First-principles data

formula & symmetry & theory & result & measured \\
\hline
cubanite (CuFe$_{2}$S$_{3}$) & - & HSE06 hybrid DFT & calculated VBM–CBM gap 1.91 eV & - \\
EuCd$_{2}$P$_{2}$ & P$\bar{3}$m1, No. 164 & revPBE+D3 & magnetic moment per atom 1.40 μ_B/atom & saturation moment per atom 1.38 μB (trigonal CaAl2Si2-type, 1.8 K, magnetometry) \\
MnPSe$_{3}$ & R$\bar{3}$, No. 148 & HSE06 hybrid DFT & calculated smallest direct gap 2.59 eV & band gap 2.5 eV \\
C15 LaRu2 & Fd-3m & r2SCAN meta-GGA & formation energy from the elements -0.10 eV/atom & - \\